Calculated properties

Within r2SCAN+U, PbBiFeTiO6 [Imm2] is found to have a Bader partial charge averaged over Pb sites of 1.43 e, a Bader partial charge averaged over Bi sites of 1.95 e, a Bader partial charge averaged over Fe sites of 1.87 e, a Bader partial charge averaged over Ti sites of 2.32 e and a Bader partial charge averaged over O sites of -1.26 e.

Experiment gives MnB2 (P6/mmm) a volume of 7.93 Å³/atom (diffraction). MnB2 [Pmmn] was studied in DFT (r2SCAN), where its average volume per atom equals 8 Å³/atom.

the Ti-Ta-Pt compound Ti2Ta2Pt [I4/mmm, #139] was studied in DFT (r2SCAN), where its mean Bader basin volume V_Bader of Ti equals 10.6 Å3, its mean Bader basin volume V_Bader of Ta equals 19.4 Å3 and its mean Bader basin volume V_Bader of Pt equals 23.5 Å3.

Al2 Cu2 S1 Te3 [C2, #5] was studied in r2SCAN+SOC, where its depth of the split-off band below the valence-band maximum equals 0.35 eV, its valence-band spin splitting Δv equals 6 meV, its α (VB spin splitting) equals 0.34 eV Å, its conduction-electron spin splitting equals 5 meV and its spin-splitting coefficient αCB equals 0.22 eV Å.

the La-Ir-Zn compound LaIr2Zn9 [I41/amd, #141] was studied in DFT (r2SCAN), where its ΔEf equals -0.4 eV/atom.

Cl8 H2 K1 Nb1 [P-1, #2] was studied in r2SCAN+rVV10, where its number of electrons in occupied 3p states per K atom equals 6.0, its occupied K 3p band center relative to the valence band maximum equals -11.24 eV, its number of electrons in occupied 4d states per Nb atom equals 3.4, its number of electrons in occupied 1s states per H atom equals 0.4, its occupied H 1s band center relative to the valence band maximum equals -4.72 eV and its number of electrons in occupied 3p states per Cl atom equals 5.4.

Within DFT (r2SCAN), lanthanum nickel germanide (La3NiGe3) [C2/m, #12] (remark: metallic, and in good metals electrons carry most of the heat) is found to have a B/G of 1.92, a P-wave velocity VP of 4.12 km s⁻¹, a shear wave velocity of 2.29 km s⁻¹, an average acoustic velocity of 2.55 km s⁻¹, a Debye characteristic temperature of 262 K and an amorphous limit of the lattice thermal conductivity of 0.58 W m⁻¹ K⁻¹.

Within r2SCAN+U, silver iron fluoride (Ag2FeF8) [P-3m1, #164] (remark: elastically unstable) is found to have a crystal density of 4.71 g/cm^3.